Calculated properties

## TlSe (space group F$\bar{4}$3m)
DFT (LDA) results
volume: 35.3 Å³/atom
experiment: TlSe (I4/mcm): volume = 28.02 Å³/atom (diffraction)

## pyrite-type NiS$_{2}$, (001) biaxial strain, ε = -1%
DFT (LDA) results
volume: 13.5 Å³/atom
experiment: unstrained NiS2 (Pa-3): volume = 15.33 Å³/atom (diffraction)

## Sn (space group Imma)
CHGNet 0.3.0 (machine-learned potential) results
remark: doubtful
volume: 29.8 Å³/atom
experiment: Sn (I41/amd): volume = 27.06 Å³/atom (298 K, diffraction)

## TiWC (space group P3m1), (10$\bar{1}$0) biaxial strain, ε = -2%
DFT-r2SCAN results
volume: 12.2 Å³/atom